Simulation summary

With revTPSS, we obtain for niobium tungsten oxide (NbWO5) (#107) a computed bandgap of 0.00 eV.
Calculations on LuGe2 (Cmmm) (+2% biaxial strain in the (100) plane) with rev-vdW-DF2 (remark: doubtful: the cell isn't fully relaxed) yield a computed bandgap of 0.00 eV. Experimentally, unstrained LuGe2 (ZrSi2 type, Cmcm) has a band gap of 0 eV (a metal, no gap).
Calculations on L12 ScPt3 with DFT (PBEsol) yield a computed bandgap of 0.00 eV.
With HSE06@PBE, we obtain for PbSb4Te7 (#164) (remark: doubtful: the step to a band edge, which was taken from another method's bands, may not hold here) a computed bandgap of 0.16 eV.
With DFT (PBEsol), we obtain for zirconium vanadium palladium silicide (ZrVPd2Si4) (#123) a computed bandgap of 0.00 eV.
With GW (G0W0@PBE), we obtain for rhombohedral cesium germanium bromide (#160) (biaxially strained by +2% in the (0001) plane, cell otherwise fixed) a computed bandgap of 2.99 eV.
Calculations on titanium hafnium oxide (Ti2HfO5) (#8) (biaxially strained by +2.4% in the (001) plane, cell otherwise fixed) with r2SCAN meta-GGA yield a computed bandgap of 0.00 eV.
With r2SCAN+rVV10, we obtain for Si3C2Sn (#156) (at 2 gigapascals) a computed bandgap of 0.00 eV.
With DFT (PBE), we obtain for BaSi (barium monosilicide) (#63) (-3% isotropic strain within the (001) plane) a computed bandgap of 0.00 eV.
Calculations on SrN2 (strontium diazenide) (#139) (fixed CaN2 cell) with PBE+D3(BJ) yield a computed bandgap of 0.00 eV.
Calculations on PbSnBr4 (C2/m) (on the lattice of PbSnCl4) with LDA (VWN) yield a computed bandgap of 1.85 eV.
With DFT (PBE), we obtain for FeZnPBr (#6) a computed bandgap of 0.00 eV.
Calculations on AlNbAs2Cl2 (#10) (fixed AlNbAs2Br2 cell) with DFT-LDA yield a computed bandgap of 0.00 eV.
Calculations on YNbO4 (P-1) with HSE06@PBE yield a computed bandgap of 5.28 eV. Experiment gives YNbO4 (C2/c) an optical gap of 4.4 eV (at an unstated temperature, from Tauc plots of transmittance, on a single crystal).
With HSE03, we obtain for Ge2Sb2Te5 (P-1) a computed bandgap of 0.00 eV. In experiments on Ge2Sb2Te5 (amorphous), the optical gap is 0.7 eV (approximate).
Calculations on potassium zinc lanthanum hydride (KZnLaH6) (#156) (shear strain of +1.5% between the [0001] and [1-100] directions) with PBE0@PBE yield a computed bandgap of 3.54 eV.
With DFT (PBEsol), we obtain for Sr2Pd4As2SbP (#99) (+2.4% isotropic strain within the (100) plane) a computed bandgap of 0.00 eV.
With HSE06@PBE, we obtain for NaLuSe2 (R-3m) (on the lattice of NaLuS2) a computed bandgap of 2.43 eV.
With DFT (PBEsol), we obtain for HfGeO4 (hafnium germanate) (#14) a computed bandgap of 2.34 eV.
Calculations on 2H-SnS2 (P-3m1) (+1% biaxial strain in the (0001) plane) with HSE06@PBE yield a computed bandgap of 1.94 eV. In the lab, unstrained SnS2 (P-3m1) shows a band gap of 2.31 eV.
With HSE06 hybrid DFT, we obtain for CdZnSSe (#25) a computed bandgap of 2.10 eV. As measured, Cd0.5Zn0.5S0.5Se0.5 (wurtzite, P63mc) has a band gap of 2.45 eV (film, 300 K, optical transmission).
With DFT (PBEsol), we obtain for barium tin titanium oxide (Ba2SnTiO6) (#123) (+1% isotropic strain within the (110) plane) a computed bandgap of 1.83 eV.
Calculations on RbNaH2O2 (#6) with DFT (PBEsol) yield a computed bandgap of 2.57 eV.
With DFT (PBE), we obtain for zirconium tungsten oxide (ZrWO2) (#174) (at 4 gigapascals) a computed bandgap of 0.00 eV.